Calculated properties

empressite (AgTe) by r²SCAN+rVV10 => formation energy -0.05 eV/atom
monoclinic ZnAs2, on the r2SCAN structure by r²SCAN's gap plus its shift to 300 K, by r²SCAN's harmonic phonons, and in part a learned potential's expansion of a structure that it relaxed and DFT didn't => computed electronic band gap 0.42 eV [experiment: band gap 0.9 eV (298 K)]
Pb2O3 [No. 14] by DFT-PBEsol => unit-cell parameter a 7.570 Å, lattice parameter b 5.674 Å, lattice parameter c 7.820 Å, β angle 112.89 degrees
CeWO4Cl [Pc] by PBE0 => formation energy -2.72 eV/atom
bytízite (Cu3SbSe3) by B3LYP => computed smallest direct gap 2.09 eV
HgF [No. 139] by rVV10 => mean atomic volume 19.0 Å³/atom [experiment: volume 18.25 Å³/atom (diffraction)]
monoclinic BiMnO3 [No. 15] by optB86b-vdW => formation energy -1.58 eV/atom
Ca2ZnSi2O7 [P-421m] by BLYP => optical dielectric constant 2.97
cotunnite-type ThS2 by r²SCANh => computed smallest direct gap 1.95 eV
tetragonal ADA (NH6AsO4) by optB86b-vdW => unit-cell parameter a 7.617 Å, lattice parameter c 7.746 Å [experiment: a = 7.679, c = 7.715 Å (tetragonal, paraelectric, 216 K)]
spinel ZnGa2O4 [No. 227] by r²SCAN0 => total (electronic + ionic) dielectric constant 9.8 [experiment: static permittivity 9.8 (spinel, at 9 GHz, depends on ceramic density)]
BaMnO3 [P63mc] by LAK => formation energy -2.61 eV/atom
Pb3(B3O7)(NO3) [No. 62] by vdW-DF3-opt2 => mean atomic volume 13.6 Å³/atom [experiment: volume 13.46 Å³/atom (293 K, diffraction)]
Bi2MnTe4 [R-3m] by vdW-DF-cx => spin moment at the Mn site 4.21 μB [experiment: ordered moment 4.04 μB (for Mn, 10 K, neutron powder diffraction)]
fangite (Tl3AsS4), on the r2SCAN+rVV10 structure by LC-ωPBE => computed smallest direct gap 6.65 eV [experiment: band gap 1.8 eV]
defect chalcopyrite HgGa2S4, on the r2SCAN structure by DFT-HSE06 => computed electronic band gap 2.66 eV [experiment: band gap 2.84 eV]